First-principles data

HSE06 run on rhombohedral La₂Ge₂Se (R-3m) finished: volume = 25.8 Å³ per atom
GGA-PBEsol run on cubic gallium orthoniobate (GaNbO₄) (F-43m) finished: volume = 25.0 Å³ per atom [measured: GaNbO4 (C2): volume 12.59 Å³/atom (diffraction)]
MACE-MPA-0 (machine-learned potential) run on tetragonal YCoZnAl₂ (I4mm) (remark: doubtful: it relaxed to a cell whose proportions differ from the given one's by over 8%; without LO-TO splitting) finished: top optical phonon = 298 cm⁻¹
optB88-vdW run on orthorhombic indigane (InH₃) (Immm) finished: energy of formation = 0.36 eV per atom
HSE06 run on monoclinic In₂PbBr₂I₂ (C2/m) finished: calculated smallest direct gap = 2.250 eV
HSE06+D3(BJ) run on trigonal TiSn₃S₃Se₅ (P3m1), ε_[1-100] = +1.6%, uniaxial (remark: doubtful: the cells may differ in a second way, such as a distortion that only some of them made, so their differences needn't come from the stated change) finished: calculated band gap = 1.00 eV
r²SCAN run on tetragonal CaIrRuSi₂ (I-4m2) finished: energy of formation = -0.93 eV per atom
r2SCAN0 run on trigonal Ga₄B₂PSb₅ (P3m1) finished: volume = 23.2 Å³ per atom
GW (G0W0 from PBEsol) run on tetragonal InBN₂ (P-4m2), under 4.5 GPa finished: calculated band gap = 1.66 eV
rev-vdW-DF2 run on Cs3Bi2Br9 (P-3m1), +1.5% biaxial strain in the (0001) plane finished: calculated band gap = 2.35 eV [measured: unstrained Cs3Bi2Br9 (P-3m1): optical gap 2.66 eV (powder, diffuse reflectance)]
MACE-MPA-0 (machine-learned potential) run on MoAs2 (C2/m), +4.5% uniaxial strain along [001], other dimensions held finished: lowest optical phonon at the zone centre (negative if imaginary) = 124.8 cm⁻¹
TASK run on trigonal Hf₂ZrS₄Se₂ (P3m1) finished: hole mass (harmonic mean over directions) = 0.372 m_e
LDA run on orthorhombic CClN (Pmmn) finished: volume = 17.3 Å³ per atom [measured: volume 21.63 Å³/atom (diffraction)]
GGA-PBEsol run on monoclinic ordered MoSi₀.₅Ge₀.₅ (P2/m) finished: density of states within about 0.2 eV of the Fermi level = 0.824 states/eV per atom, mean Fermi velocity = 5.276 10⁵ m/s, shear modulus (Hill average) = 60.16 GPa, Young's modulus (Hill average) = 163.8 GPa, Poisson's ratio (Hill average) = 0.361, longitudinal speed of sound in a polycrystal = 5.793 km/s
GGA-PBEsol run on monoclinic CaC₂N₂Se₂ (C2/c) (remark: without LO-TO splitting) finished: top optical phonon = 2021 cm⁻¹
GGA-PBEsol run on tetragonal K₂Cd₂F₄BrCl (I4mm) finished: shear modulus (Hill average) = 9.45 GPa, Young's modulus (Hill average) = 25.74 GPa, elastic constant C11 = 62.47 GPa, elastic constant C12 = 25.67 GPa, elastic constant C13 = 26.40 GPa
r²SCAN run on Al3PO7 (R3m) finished: mean electronic relative permittivity = 2.776, long-wavelength refractive index (mean over directions) = 1.666, birefringence (extraordinary less ordinary index) = -0.009
GGA-PBEsol run on trigonal Sr₃Li₂Mg₂P₄ (P-3m1) finished: elastic constant C13 = 27.39 GPa, elastic constant C33 = 84.64 GPa, elastic constant C44 = 43.81 GPa, Poisson's ratio (Hill average) = 0.189, longitudinal speed of sound in a polycrystal = 5.885 km/s, transverse speed of sound in a polycrystal = 3.645 km/s
r²SCAN run on cubic VRhSb (F-43m) finished: volume = 18.4 Å³ per atom
MACE-MPA-0+D3(BJ) (machine-learned potential) run on rhombohedral Cd₃Mg₂Se₂Te₃ (R3m) finished: shear modulus (Hill average) = 12.03 GPa, Young's modulus (Hill average) = 32.96 GPa, elastic constant C11 = 63.46 GPa, elastic constant C12 = 34.57 GPa, elastic constant C13 = 28.97 GPa, elastic constant C33 = 67.23 GPa
HSE06 run on rhombohedral MgZn₄S₄Se (R3m), biaxially strained by +3% in the (0001) plane, cell otherwise fixed finished: calculated smallest direct gap = 2.620 eV
DD-r2SCANH run on triclinic IBrCl₂ (P-1), under 8 GPa finished: calculated band gap = 2.29 eV
PET-MAD-S 1.6 (machine-learned potential) run on orthorhombic B₅N₂As₃ (Imm2) finished: volume = 10.2 Å³ per atom
HISS run on monoclinic SrCuIn (C2/m) finished: density of states within about 0.2 eV of the Fermi level = 0.391 states/eV per atom
MEAM (force field) run on L12-ordered Fe₃Pt, biaxially strained by +2.4% in the (110) plane, cell otherwise fixed (remark: without LO-TO splitting) finished: top optical phonon = 206 cm⁻¹
optB88-vdW run on trigonal TaNb₂Ti₂N₅ (P3m1) finished: density of states within about 0.2 eV of the Fermi level = 0.525 states/eV per atom
LDA run on trigonal MgZn₃Se₂Te₂ (P3m1), biaxially strained by -3.6% in the (0001) plane, cell otherwise fixed finished: energy relative to the unstrained cell = 30.92 meV/atom, mean in-plane stress, positive in tension = -5.431 GPa
GGA-PBEsol run on Ti2InC (P63/mmc), +3.6% biaxial strain in the (10-10) plane, other dimensions held finished: resistivity at 300 K = 14.6 μΩ cm [measured: unstrained Ti2InC (P63/mmc): resistivity 20 μΩ cm (polycrystal, 295 K)]
r²SCAN run on hexagonal RuCu₃ (P-6m2) finished: volume = 12.2 Å³ per atom
PET-OMat-S (machine-learned potential) run on triclinic YZr₄O₉ (P1), under 2.5 GPa finished: volume = 12.3 Å³ per atom
HSE06+BSE run on trigonal Ca₃SSe₂ (P-3m1), under 1 GPa finished: refractive index at 589 nm with excitons = 2.491
PET-OMat-S (machine-learned potential) run on rhombohedral SrCoF₆ (R-3m), ε_[1-100] = +2.25%, uniaxial finished: lowest optical phonon at the zone centre (negative if imaginary) = -59.33 cm⁻¹